First-principles data

Task: estimate the r2SCAN result for Pt substituting for Au (9-fold site) in BaAu3Si (I4mm) (1 in 15).
Answer: unit cell dimension a 4.688 angstrom, length of lattice vector c 10.23 angstrom, average distance from the dopant site to its nearest neighbor 2.273 angstrom and ΔV_atom/V_atom -0.614 %

Task: estimate the HISS result for the (100) surface of Ti2Te3 (#12) (6.0 Å film).
Answer: calculated direct gap Eg,dir 0.749 eV

Q: What does PBEsol give for a neutral zirconium monovacancy in Sc2ZrAlC (#123) (30-atom cell)?
A: The density of states within about 0.4 eV of the Fermi energy is 0.409 states/eV per atom.

Q: What does LDA give for substitutional nitrogen on the sulfur site in Sc4S (#166) (1 in 7)?
A: The density of states within about 0.4 eV of the Fermi energy is 1.390 states/eV per atom.

Task: estimate the r2SCAN result for the (110) surface of AuAlS2 (#13) (6.3 Å film).
Answer: CBM depth below vacuum 4.14 eV

Q: What does LDA give for LuAgTe2 (#164) (remark: doubtful: it includes the strain energy of another functional's geometry)?
A: The formation energy is -0.76 eV per atom.

Task: estimate the PBEsol result for substitutional silicon on the aluminum site (next to 6 Al, 3 Hf and 3 Ti) in HfTi4Al2C3 (#160) (1 in 8).
Answer: density of states within about 0.4 eV of the Fermi energy 0.332 states/eV per atom

Q: What does PBEsol give for a (101)-oriented film of BaRu2As2 (about 8 Å thick (on the ordered crystal's own axes))?
A: The unit cell dimension a is 4.146 angstrom, the b-axis lattice constant is 12.74 angstrom, the average nearest-neighbor distance ⟨dNN⟩ is 2.590 angstrom and the vertical distance between the top and bottom atoms is 6.657 angstrom.

Task: estimate the r2SCAN result for C40 TiSi2 (P6222).
Answer: formation energy -0.51 eV per atom
As measured, TiSi2 (Fddd) has a formation enthalpy of -170 kJ/mol (give or take 0.029, by high-temperature calorimetry).

Q: What does PBEsol give for the (100) surface of YTaAl (#129) (8.1 Å film)?
A: The E_vac − EF is 3.53 eV.

Q: What does r2SCAN-L give for Ag substituting for Ru in YRuGa5 (P4/mmm) (1 in 4) (remark: doubtful: it includes the strain energy of another functional's geometry)?
A: The energy of substitution is 1.60 eV.

Task: estimate the MVS result for LaSnBi2 (P4/mmm).
Answer: density of states within about 0.4 eV of the Fermi energy 0.593 states/eV per atom

Task: estimate the MS0 result for substitutional boron on the carbon site in Si4CGe3 (#121) (1 in 8) (remark: doubtful: it includes the strain energy of another functional's geometry).
Answer: energy of substitution 0.11 eV

Task: estimate the HSE06 result for the (110) surface of Rh5Pt3 (#123) (5.7 Å film).
Answer: E_vac − EF 5.34 eV

Q: What does r2SCAN+SOC give for a neutral copper monovacancy in HfCuAl2 (#123) (32-atom cell)?
A: The density of states within about 0.4 eV of the Fermi energy is 0.367 states/eV per atom.

Q: What does r2SCAN give for the (10-10) surface of AuPd2InSn2 (P-3m1) (11.9 Å film)?
A: The surface energy is 0.63 J/m^2.